SiSeS (I212121) by r2SCAN -> electronic permittivity 5.30, lowest optical vibration at Γ 73 cm⁻¹, highest vibration at Γ, with the longitudinal shift 547 cm⁻¹, mean frequency of the polar vibrations 214 cm⁻¹
tetragonal VCs2OF5 (I4mm) by PBEsol -> computed least direct gap 2.97 eV
orthorhombic GeNbS4 (Amm2) by r2SCAN -> volume 24 Å³/atom
orthorhombic CrCl2 (chromium dichloride) (Pnnm) by r2SCAN+rVV10 -> formation energy -1.4 eV/atom; vs lab value: formation enthalpy -94.5 kcal/mol (orthorhombic, 298 K)
Ta2WH2 (I4/mmm) by r2SCAN -> formation energy -0.1 eV/atom
tetragonal AgCs5Cl4 (P4/mmm) by r2SCAN -> net magnetic moment 0.0 μB/atom
Tl2SiF6 (Fm-3m) by r2SCAN, of the electrons alone, at long wavelengths -> refractive index 1.590, birefringence 0.000; vs lab value: refractive index 1.546 (powder, at 589 nm, grain immersion in white light)
trigonal Be3Li2Si (P-3) by r2SCAN -> formation energy -0.1 eV/atom
trigonal NbAl4CN4 (P3m1) by PBEsol -> mean linear thermal expansion at 300 K in the full quasi-harmonic approximation by PBEsol 3.9 10⁻⁶/K, share of the other modes' expansion at 300 K that stiffening modes cancel, by PBEsol 1 %
Ce5Sm2O13 (R3m) by r2SCAN -> static dielectric constant 24
BaSnBrCl3 (P21/m) by r2SCAN+rVV10 -> formation energy -2.0 eV/atom
cubic Zn7Ti (Fm-3m) by anisotropic Eliashberg theory in PBEsol -> superconducting temperature by anisotropic Eliashberg theory 0.8 K
cubic Cs2SeI6 (Fm-3m) by r2SCAN+rVV10 -> density 4.89 g/cm³, energy above competing phases -1 meV/atom, cohesive energy 2.29 eV/atom
CuTe2I (P21/c) by r2SCAN+rVV10 -> density-of-states mass of the electrons 1.48 mₑ, electron mass in the lightest direction 0.72 mₑ, electron mass in the heaviest direction 3.53 mₑ, electrons' distance to the next band at their edge 0.55 eV, density-of-states mass of the holes 5.31 mₑ, hole mass in the lightest direction 1.09 mₑ
hexagonal Be4NiTi (P-6m2) by r2SCAN -> volume 10 Å³/atom
rhombohedral Ba2P (R-3m) by r2SCAN -> phonon-limited resistivity at 300 K along the best direction 12.55 μΩ cm, ratio of the highest to the lowest resistivity by direction 10.19, phonon-limited resistivity at 77 K by Ziman's formula in r2SCAN 3.43 μΩ cm, rise of the phonon-limited resistivity with temperature at 300 K in r2SCAN 0.351 % per K, Drude lifetime of the electrons at 300 K in r2SCAN 72.0 fs, plasma energy in r2SCAN 1.95 eV
monoclinic K2Ge3O7 (C2/c) by HSE06 -> computed band gap 4.8 eV
cubic Na3BF6 (Fm-3m) by r2SCAN, of the electrons alone, at long wavelengths -> birefringence 0.000, refractive index 1.392
orthorhombic PON (phosphoryl nitride) (I212121) by crystal optics for second-harmonic generation (r2SCAN's bands, shifted to HSE06's gap) -> shortest phase-matched harmonic 195 nm, birefringence at 532 nm 0.134, walk-off of the best phase-matched direction at 532 nm 2.5 degrees
monoclinic IrSb2 (P21/c) by r2SCAN -> computed least direct gap 0.18 eV
rhombohedral TlI3 (thallous triiodide) (R-3m) by r2SCAN, of the electrons alone -> birefringence 1.223, refractive index 2.680
orthorhombic IrNi2V (Pmmn) by r2SCAN -> largest atomic moment 0.12 μB, magnetisation 0.02 T, size of the spin polarisation at Fermi level 20 %
cubic AlSrLi2 (Fm-3m) by anisotropic Eliashberg theory in PBEsol -> superconducting temperature by anisotropic Eliashberg theory 3.3 K
rhombohedral TaSi2P4 (R3m) by r2SCAN -> formation energy -0.4 eV/atom